First-principles data

According to PBE+D3(BJ), Sn3S4Se2 (space group P-3m1) (-0.75% biaxial strain in the (0001) plane) has a volume of 23.2 Å³ per atom.

At the SevenNet-l3i5 (machine-learned potential) level, SiGe (space group Pmma) (at a pressure of 3 GPa) shows a volume of 21.2 Å³ per atom.

According to GGA-PBEsol, Hf2VN3 (space group P-3m1) has a volume of 10.4 Å³ per atom.

At the MACE-MPA-0 (machine-learned potential) level, TaSbO5 (space group P2/m) shows a volume of 14.2 Å³ per atom.

According to GGA-PBEsol, RuNi3Ge2Si2 (space group Pm) (-1% isotropic strain within the (001) plane) has a volume of 12.7 Å³ per atom.

At the PET-OMAD-S+D3(BJ) (machine-learned potential) level, AgCuS (space group Pnma) (uniaxial strain ε = +1.5% along [010]) (remark: doubtful: it relaxed to a cell whose proportions differ from the given one's by over 8%) shows a volume of 15.7 Å³ per atom. Measurements on unstrained AgCuS (Pmc21) find a volume of 17.58 Å³/atom (13 K, diffraction).

At the r²SCAN level, Ga3InN4 (space group P3m1) shows a volume of 12.4 Å³ per atom.

According to GFN1-xTB (tight binding), AlB3N3P (space group Pmm2) has a volume of 11.7 Å³ per atom.

According to GFN1-xTB (tight binding), NbWS2Se2 (space group P3m1) has a volume of 17.4 Å³ per atom.

According to GGA-PBEsol, ZrSnO4 (space group Pmn2_1) has a volume of 12.5 Å³ per atom.

According to GGA-PBEsol, InGaSeTe (space group Fmmm) (uniaxial strain ε = +1.5% along [010]) has a volume of 27.0 Å³ per atom.

At the PET-OMAD-S (machine-learned potential) level, KY3S3TeSe (space group P-6) shows a volume of 39.3 Å³ per atom.

At the GGA-PBE level, Al2PAs (space group P3m1) shows a volume of 22.2 Å³ per atom.

At the rVV10 level, GeBi3SbSe7 (space group P3m1) shows a volume of 28.6 Å³ per atom.

At the PET-OMat-S+D3(BJ) (machine-learned potential) level, rhombohedral Al4C3 shows a volume of 11.4 Å³ per atom. Experimentally, it has a volume of 11.42 Å³/atom (diffraction).

According to PW91, MgO (space group Fm-3m) has a volume of 9.8 Å³ per atom. As measured, it has a volume of 9.28 Å³/atom (77 K, diffraction).

According to PBE+D3(BJ), HAsS3 (space group R-3) has a volume of 16.2 Å³ per atom.

According to GGA-PBE, HfWMo2N4 (space group C2/m) (+3% isotropic strain within the (001) plane) has a volume of 11.0 Å³ per atom.

According to CHGNet 0.3.0 (machine-learned potential), SiSn (space group P6_3mc) (-0.5% isotropic strain within the (0001) plane) has a volume of 27.7 Å³ per atom.

According to MACE-MPA-0 (machine-learned potential), Li2CdSiO4 (space group C222_1) (uniaxial strain ε = +1.5% along [001]) has a volume of 12.3 Å³ per atom. Measurements on unstrained Li2CdSiO4 (Pnma) find a volume of 11.11 Å³/atom (diffraction).

At the MACE-MPA-0 (machine-learned potential) level, MgZnO2 (space group R-3m) (+3% uniaxial strain along [0001]) shows a volume of 10.1 Å³ per atom.

At the SevenNet-l3i5 (machine-learned potential) level, ReNi2Si (space group Fm-3m) shows a volume of 12.3 Å³ per atom.

According to PET-OMat-S (machine-learned potential), Pd2GeSi (space group Pmc2_1) has a volume of 15.9 Å³ per atom.

According to MACE-MPA-0 (machine-learned potential), Na2GeO2 (space group C2/c) has a volume of 17.1 Å³ per atom.